Computed values

In experiments on undoped Mg0.25Zn0.75Te (alloy, F-43m), the band gap is 2.4 eV (UV-vis-NIR transmittance). At the mBEEF level, Cd$_{Zn}$ (site 1 of 2) in ordered Mg$_{0.25}$Zn$_{0.75}$Te in Amm2 (5.56% Cd) shows a calculated widest gap near the Fermi level of 1.722 eV and a calculated gap between filled and empty levels of 1.722 eV.

According to HSE06, Bi$_2$O$_4$Zn in C2/m has a calculated widest gap near the Fermi level of 2.998 eV and a calculated gap between filled and empty levels of 2.998 eV.